Calculated properties

According to PW91, a sheet of ZrSnS2Te2 has a theoretical electronic band gap of 0.00 eV.

At the DFT (PBE) level, Hf₂CS [R3̄m] shows a length of lattice vector a of 3.407 Å and a unit-cell parameter c of 18.04 Å.

At the r2SCAN meta-GGA level, the (110) NbVO₄ surface [I4₁md] (7.0 Å film) shows a valence band maximum below the vacuum level of 5.38 eV.

At the DFT-LDA level, a neutral interstitial hydrogen atom (Hᵢ) in Ag₂Na [Fd3̄m] (24-atom cell) shows a near-Fermi-level density of states (DOS, window half-width ≈ 0.4 eV) of 0.261 states/eV per atom.

At the r2SCAN+D3(BJ) level, Sn₂S₃Se [Cm] shows a length of lattice vector a of 13.66 Å, a b-axis length of 3.702 Å, a unit-cell parameter c of 6.404 Å, a theoretical density of 4.789 g/cm3, a mean nearest-neighbor separation of 2.592 Å and a lattice parameter β (conventional cell) of 117.9 °.

According to HSE06@PBE, γ-GaSe has a theoretical lowest direct band-gap energy E_dir of 1.688 eV. As measured, GaSe (R3m) has a band gap of 2.1 eV (Photoluminescence).

According to HSE06@PBE, SiSn [P3m1] has a theoretical lowest direct band-gap energy E_dir of 1.050 eV.

At the MS2 level, Al₄ZnCdO₈ [F4̄3m] shows a theoretical max. energy gap near EF of 3.249 eV and a theoretical electronic gap between occupied and empty levels of 3.249 eV.

At the DFT (PBE) level, YSc2InN4 [R-3m] shows a formation energy of -1.27 eV/atom.

According to DFT (PBE), the (110) Ru₂TiTa surface [P4/mmm] (4.4 Å film) has a workfunction of 4.29 eV.

At the DFT (PBEsol) level, CrW3C2N2 [Fmm2] (under -2.4% of biaxial strain in the (001) plane (on the ordered crystal's own axes)) shows a length of lattice vector a of 5.409 Å, a b-axis length of 5.530 Å and a unit-cell parameter c of 9.995 Å.

At the DFT (PBEsol) level, a slab model of the (112̄0) surface of VSe (about 7 Å thick) (remark: not the ground state) shows a length of lattice vector a of 5.776 Å, a b-axis length of 6.339 Å, a mean nearest-neighbor separation of 2.470 Å and a thickness d from the bottommost to the topmost atom of 5.975 Å.

At the DFT (PBEsol) level, a 2D sheet of Al₂SeS [R3m] (2 layers) (remark: doubtful) shows a valence band maximum below the vacuum level of 5.77 eV.

At the DFT (PBE) level, Al substituting for In in PtIn2 [Fm-3m] (1 in 16) shows a near-Fermi-level density of states (DOS, window half-width ≈ 0.4 eV) of 0.430 states/eV per atom.

At the r2SCAN meta-GGA level, the (001) SnTe₂ surface [Pa3̄] (7.5 Å film) shows a CBM depth below vacuum of 3.70 eV.

At the PET-OMAD-S (machine-learned potential) level, Pb₃Sn [P3m1] shows a formation energy of 0.21 eV/atom.